Computed values

CaFeOS (Cmc2₁, no. 36) was studied in PBEsol+DMFT, where its calculated energy band gap equals 2.4 eV. In experiments on CaFeOS (polar hexagonal layered, CaZnOS type, P63mc), the band gap is 1.43 eV (powder, diffuse reflectance UV-visible spectroscopy).
Within DFT-HSE06, Co₄NiVS₈ (cobalt nickel vanadium sulfide) (R3m, no. 160) ((0001) biaxial strain, ε = +2%) (remark: doubtful: the step to a band edge, which was taken from another method's bands, may not hold here) is found to have a calculated energy band gap of 0.2 eV.